Calculated properties

Cd2NiGaO5 (Ima2) by PBE+U → magnetic moment 0.1 μ_B/atom
MnCoPt6 (Pmm2) by DFT (PBEsol) → magnetic moment 0.9 μ_B/atom
MgLa4V3O12 (P-1) by DFT (r2SCAN) → magnetic moment 0.1 μ_B/atom
Fe4Co3Ni (Cmmm) by DFT (PBEsol) → magnetic moment 2.1 μ_B/atom
LiFeAsO4 (Pnma), on the lattice of LiFePO4 by DFT (LDA) → magnetic moment 0.6 μ_B/atom
CsNiCl3 (P63/mmc) by r²SCANh → magnetic moment 0.4 μ_B/atom
Ti3Co3Ge2Si (P-62m), under biaxial strain of +1% in the (0001) plane by DFT (PBE) → magnetic moment 0.1 μ_B/atom
Co3Cu4Ti (P3m1) by DFT (PBE) → magnetic moment 0.6 μ_B/atom
LaMnSi2 (Cmcm), under biaxial strain of -1% in the (100) plane by DFT (LDA) → magnetic moment 0.4 μ_B/atom; vs experiment: LaMnSi2 (Cmcm): net moment 0.45 μB/atom (extrapolated to infinite field, at 4.2 K, by magnetic measurements, on a polycrystal)
PbVGe2 (P3m1), lattice fixed to that of PbSiGe2 by DFT (r2SCAN) (remark: doubtful) → magnetic moment 0.2 μ_B/atom
cobalt aluminide (CoAl) (P-3m1), lattice fixed to that of CoFe by DFT (PBE) → magnetic moment 0.0 μ_B/atom
MnNi3Al2 (P4/mmm), -0.75% strain applied along the [100] axis by DFT (r2SCAN) → magnetic moment 0.8 μ_B/atom
CoNiO2 (R-3m) by DFT (PBEsol) → magnetic moment 0.3 μ_B/atom
Fe12Ni11C6 (Fm-3m) by DFT (PBE) → magnetic moment 0.9 μ_B/atom
Co3NiCu3Hg (P-6m2), lattice fixed to that of Co3NiCu3Zn by DFT (PBEsol) → magnetic moment 0.6 μ_B/atom
PbMnSe2 (I41/amd) by PW91 → magnetic moment 0.0 μ_B/atom